titania (Fd-3m) (+1.2% biaxial strain in the (001) plane) was studied in GGA-PBEsol, where its calculated smallest direct gap equals 3.228 eV. Experimentally, unstrained TiO2 (anatase, I41/amd) has a smallest direct gap of 3.98 eV (experiment quoted from earlier work).
Within GGA-PBEsol, a sheet of BiSbN2F2 (on the lattice of BiAsN2F2) (remark: doubtful) is found to have a calculated smallest direct gap of 1.788 eV.